wurtzite CdTe [P6₃mc] (uniaxial [11̄00] strain of +1%) was studied in PET-OMat-S+D3(BJ) (machine-learned potential), where its volume per atom equals 34.8 Å³/atom. Experiment gives unstrained CdTe (F-43m) a volume of 34.01 Å³/atom (diffraction).